DFT results

formula & space group & case & theory & calculated direct band gap [eV] & measured \\
\hline
MgZn₃S₄ & P-43m & -3% isotropic strain within the (001) plane & DFT-HSE06 & 3.605 & Zn0.75Mg0.25S (alloy, P63mc): band gap = 3.95 eV (film, 300 K, optical transmission) \\
MgZrIrAl & F-43m & - & CAM-B3LYP & 4.446 & - \\
chalcopyrite CuBS₂ & - & +3% uniaxial deformation along [001] & AK13 & 2.612 & CuBS2 (I-42d): optical gap = 3.61 eV (at an unstated temperature, by diffuse reflectance, on a powder) \\
Cd₈S₅Te₃ & P3m1 & - & M06-HF & 5.404 & - \\
In₄AlGaN₆ & Pm & - & DFT-HSE06 & 1.255 & - \\
wurtz-kesterite copper zinc silicon sulfide & - & -1.2% isotropic strain within the (100) plane & DFT-HSE06 & 3.093 & unstrained Cu2ZnSiS4 (wurtz-stannite, Pmn21): smallest direct gap = 3.32 eV (300 K) \\
CsNa₂Bi & R-3m & - & SCAN0 & 1.071 & - \\
Mg₃BN₃ (magnesium boron nitride) & P6₃/m & pressure: 9 GPa & DFT-PBEsol & 2.764 & - \\
CaHgBr₂ & R-3m & cell parameters taken from CaHgI₂ & DFT-HSE06 & 4.517 & - \\
Mg₃NSb & Pm-3m & pressure: 10 GPa & DFT-PBEsol & 0.884 & Mg3NSb (Pm-3m): smallest direct gap = 1.3 eV (film, 295 K, optical absorption onset) \\
CdHg₃ZnS₅ & R3m & pressure: 2 GPa & r2SCAN50 & 3.400 & - \\
K₂LuAlO₄ & P2/m & - & DD-RSH-CAM & 6.756 & - \\